DFT results

Task: estimate the r2SCAN+SOC result for PbCdSn2Se4 in P2/m.
Answer: volume per atom 26.7 Å3/atom

Task: estimate the DFT (PBEsol) result for Ti4AlO2S in P-6m2, #187.
Answer: D(E) averaged from about 0.2 eV below to about 0.2 eV above EF 0.692 states/eV per atom, modulus of rigidity (Hill average) 99.01 GPa, VRH Young's modulus 249.9 GPa, elastic stiffness constant C11 275.0 GPa, elastic stiffness constant C12 97.36 GPa and elastic stiffness constant C13 134.5 GPa

Task: estimate the DFT-LDA result for TiPt5P in P4/mmm, #123 (strained +2.25% in shear between [110] and [001]).
Answer: D(E) averaged from about 0.2 eV below to about 0.2 eV above EF 0.612 states/eV per atom, strain energy per atom 1.631 meV/atom and σ_shear 1.579 GPa

Task: estimate the DFT-LDA result for AgInC4N4 in P-43m.
Answer: volume per atom 24.3 Å3/atom

Q: What does DFT (PBEsol) give for RbSrMg4 in F-43m?
A: The bulk elastic modulus is 21 GPa.

Q: What does PET-OMat-S (machine-learned potential) give for GeSi11 in P-4m2, #115?
A: The bulk elastic modulus is 85 GPa.

Task: estimate the HSE06 hybrid DFT result for Ca4PbTe5 in I4/mmm, #139 (pressurized to 0.5 GPa).
Answer: calculated lowest direct bandgap 1.712 eV

Task: estimate the HSE06 hybrid DFT result for ordered AgInSe0.5S1.5 in C2, #5.
Answer: E_f -0.55 eV/atom

Q: What does LDA+SOC give for Ta2WIr in Fm-3m, #225?
A: The lowest zone-center optical phonon frequency (negative if imaginary) is 136.9 cm^-1.

Task: estimate the G0W0+BSE result for wurtzite MgSe.
Answer: refractive index at 589 nm including excitonic effects 2.240
In experiments on MgSe (rock salt, Fm-3m), the refractive index is 2.44 (at 589 nm).

Task: estimate the SevenNet-0 (machine-learned potential) result for Sn7STe6 in R-3m, #166.
Answer: lowest zone-center optical phonon frequency (negative if imaginary) -63.15 cm^-1

Task: estimate the r2SCAN meta-GGA result for L10 MnAl.
Answer: volume per atom 13.4 Å3/atom

Task: estimate the r2SCAN meta-GGA result for HgZn4Se2Te3 in R3m.
Answer: lowest zone-center optical phonon frequency (negative if imaginary) 22.25 cm^-1

Task: estimate the r2SCAN+D3(BJ)-ATM result for TiZn2Si in C2/m, #12.
Answer: calculated VBM–CBM gap 0.00 eV

Task: estimate the PET-OMAD-S (machine-learned potential) result for ordered Ge0.2Si0.8C in Imm2, #44.
Answer: volume per atom 10.6 Å3/atom

Q: What does rVV10+SOC give for ordered Mg0.5Hg0.5S0.25Te0.75 in Pmm2, #25 (remark: without LO-TO splitting)?
A: The ω_max(Γ) is 334 cm^-1.

Q: What does r2SCAN+D3(BJ) give for solid hydrogen peroxide (HO) (pressurized to 8 GPa)?
A: The volume per atom is 6.2 Å3/atom.
Experimentally, HO (P41212) at ambient pressure has a volume of 8.24 Å³/atom (diffraction).

Task: estimate the DFT (PBEsol) result for TiGeO4 in I-4m2, #119 ((110) plane strained biaxially by -3.6%).
Answer: ε(0) 17.5

Q: What does HSE06 hybrid DFT give for InCuHfSe3 in Cmcm, #63?
A: The calculated VBM–CBM gap is 0.71 eV.

Q: What does vdW-DF2 give for ordered Sn0.125Ge0.125Si0.75 in Pmm2, #25 (remark: without LO-TO splitting)?
A: The ω_max(Γ) is 447 cm^-1.

Q: What does rVV10 give for V2O5 in P-1, #2?
A: The unit cell dimension b is 6.621 Å, the mass density is 3.274 g/cm3, the average nearest-neighbor distance is 1.686 Å and the largest O–ligand distance in the first coordination shell is 2.024 Å.
Experimentally, V2O5 (Pmmn) has a density of 3.36 g/cm³ (293 K).

Task: estimate the HSE06+D3 result for SeS in P1 (+1.5% biaxial strain in the (010) plane).
Answer: cell parameter a 4.671 Å, unit cell dimension b 4.604 Å, length of lattice vector c 9.373 Å, mass density 3.138 g/cm3, average nearest-neighbor distance 2.149 Å and minimum distance from S to its nearest neighbors 2.034 Å
When unstrained SeS (phase not stated) is measured, the density is 3.29 g/cm³.

Q: What does r2SCAN meta-GGA give for SrOsRuO6 in P312, #149 (remark: doubtful)?
A: The mean interatomic distance between osmium and its 6 nearest neighbouring atoms is 1.909 Å.

Q: What does HSE06 hybrid DFT give for ZrNiAl-type LaPdSn?
A: The D(E) averaged from about 0.2 eV below to about 0.2 eV above EF is 0.215 states/eV per atom.